Simulation summary

RhCu6Pt [P-6m2]; PBEsol; average volume per atom 12 Å^3/atom
Sc3BiSeO5 [P21/m]; r2SCAN; hole conductivity effective mass (directional harmonic mean) 0.566 m_0
HgPd2Ag [Fm-3m]; HSE06; formation energy per atom -0.3 eV/atom
TaCsCl₃ [P6₃/mmc]; PET-OMat-S (machine-learned potential) (remark: without LO-TO splitting); maximum zone-center phonon frequency (no LO-TO splitting) 306 cm⁻¹
rhombohedral CoLaO₃, -0.5% biaxial strain in the (0001) plane; r2SCAN; calculated lowest direct band-gap energy E_dir 0.562 eV; vs measured: unstrained CoLaO3 (perovskite, R-3c): band gap 0.8 eV (approximate value)
Sc2In2As3F3 [C2], on the lattice of Sc2In2P3F3; evGW0@r²SCAN; calculated lowest direct band-gap energy E_dir 0.854 eV; median photon energy hν for optical transitions 3.647 eV
C₁₀Br₂₂ [P-1], -0.8% biaxial strain in the (100) plane; r2SCAN; D(E) averaged from about 0.4 eV below to about 0.4 eV above EF 0.161 states/eV per atom
ordered SrAuIn₀.₅Ga₂.₅ [C2]; HSE06; D(E) averaged from about 0.2 eV below to about 0.2 eV above EF 0.315 states/eV per atom
Hf₃Sc₅As₈ [R-3m]; AM05; D(E) averaged from about 0.4 eV below to about 0.4 eV above EF 0.337 states/eV per atom
PdTiGe [P-62m], -1% uniaxial strain along [1-100]; PBEsol; D(E) averaged from about 0.2 eV below to about 0.2 eV above EF 0.553 states/eV per atom; E_strained − E_unstrained 0.875 meV atom⁻¹; uniaxial normal stress (compression negative) -1.701 GPa
Y₃Ag₄SbO₄S₄ [I4mm]; r2SCAN; average volume per atom 17 Å^3/atom
Ti7Ni6 [R-3m]; MEAM (force field) (remark: without LO-TO splitting); maximum zone-center phonon frequency (no LO-TO splitting) 348 cm⁻¹
RuCrV₆ [Cmmm]; r2SCAN; average volume per atom 13 Å^3/atom
SnMnLi₂Se₄ [I-4], +1.5% biaxial strain in the (110) plane; PBEsol; net magnetization 0.0 Bohr magnetons per atom
Mg3La3NiPd2 [P-62m]; MACE-MPA-0 (machine-learned potential); average volume per atom 24 Å^3/atom
W₃Ti₃CN₅ [P3m1]; OFR2 (remark: doubtful: it includes the strain energy of another functional's geometry); formation energy per atom -0.9 eV/atom
In₃KP₂Te₂ [P-4m2]; r2SCAN (remark: without LO-TO splitting); maximum zone-center phonon frequency (no LO-TO splitting) 307 cm⁻¹
NaCP [Cm], at 0.5 GPa; PBEsol; average volume per atom 20 Å^3/atom
ordered W₀.₈Mo₀.₂N [P-6m2]; r2SCAN; lattice parameter a 2.858 angstrom; lattice constant c 14.47 angstrom; ρ_calc 14.62 g/cm3; avg. NN distance rNN 2.180 angstrom; distance from nitrogen to the closest atom in its first coordination shell 2.150 angstrom; largest N–ligand distance in the first coordination shell 2.234 angstrom
Hf₃VS₄Te₄ [P3m1], +3.6% shear strain between [11-20] and [0001]; r2SCAN (remark: doubtful: the cells may differ in a second way, such as a distortion that only some of them made, so their differences needn't come from the stated change); D(E) averaged from about 0.4 eV below to about 0.4 eV above EF 0.308 states/eV per atom; electron spin polarization in an energy window around EF 35.10 %; maximum local spin moment 1.577 μB
HgSrAs [P-6m2]; revTPSS; average volume per atom 27 Å^3/atom
Co₅Ir [P-62m], +3.6% shear strain between [1-100] and [0001]; r2SCAN; net magnetization 1.6 Bohr magnetons per atom
NbBiO₄ [C2/c]; HSE06; average volume per atom 13 Å^3/atom; vs measured: NbBiO4 (P-1): volume 13.55 Å³/atom (diffraction)
Pb₅GaMn₆Zr [P-6m2]; HSE06 (remark: not the ground state); D(E) averaged from about 0.4 eV below to about 0.4 eV above EF 0.383 states/eV per atom; electron spin polarization in an energy window around EF -18.56 %; maximum local spin moment 4.310 μB